{"compound": "ordered GaTe0.5Se0.5", "space_group": "R3m, No. 160", "method": "HSE06@PBE", "calculated direct band gap [eV]": 0.694, "expt.": "GaTe0.5Se0.5 (alloy, monoclinic, C2/m): band gap 1.8 eV (nanostructure, photoluminescence)"}